In experiments on WTe2 (1T' monolayer, Pmn21), the band gap is 0.06 eV (monolayer, film, doped, ARPES). 2H-WTe2 (P63/mmc) (+1.6% uniaxial strain along [0001]) was studied in rVV10, where its computed VBM–CBM gap equals 0.81 eV. Al2BiSbTe4 (P2/m) was studied in PET-OMAD-S (machine-learned potential), where its G_Hill equals 18.90 GPa, its Hill-averaged Young's modulus equals 50.78 GPa, its Poisson's ratio from the Hill-averaged bulk and shear moduli equals 0.344, its polycrystalline longitudinal elastic wave velocity v_l equals 3.398 km s⁻¹, its transverse acoustic velocity v_T in polycrystalline form equals 1.659 km s⁻¹ and its elastic Debye temperature θ_D equals 184.8 K. Within DFT-LDA, NbNi2In (P4/mmm) is found to have a mean atomic volume of 14.3 Å³/atom. Within rVV10, RhBr3 (C2/m) (at 2 GPa) (remark: without LO-TO splitting) is found to have a highest phonon wavenumber at q = 0 (without LO–TO splitting) of 243 cm⁻¹. ScRh3 (P6_3/mmc) was studied in r2SCAN+rVV10, where its DOS near E_F (about ±0.2 eV) equals 0.690 states/eV per atom. HgAl2 (Fm-3m) (on the lattice of AuAl2) was studied in r2SCAN meta-GGA, where its lowest optical phonon frequency at Γ (imaginary shown as negative) equals 251.7 cm⁻¹. SrPbSO6 (P312) was studied in optB86b-vdW, where its electron effective mass m* equals 0.43 m0. Sn2Cd3STe4 (R3m) was studied in DFT (PBEsol) (remark: doubtful: the gap is so narrow that the bands may be inverted), where its hole effective mass (harmonic mean over directions) equals 0.488 m0. Within DFT (PBEsol), LaCuP (I4_1md) (on the lattice of LaRhP) is found to have a ρλ along the c-axis of 22.79 10⁻¹⁶ Ω m². CrPbS2 (R-3m) was studied in MACE-MPA-0 (machine-learned potential), where its mean atomic volume equals 22.7 Å³/atom. Within MACE-MPA-0 (machine-learned potential), LaTaNi2Ge2 (P-3m1) is found to have a compression modulus of 115 GPa. Within HSE06 hybrid DFT, CuAgGeS2Te (Cm) (-1.5% biaxial strain in the (010) plane) is found to have a computed E_g (direct) of 1.186 eV.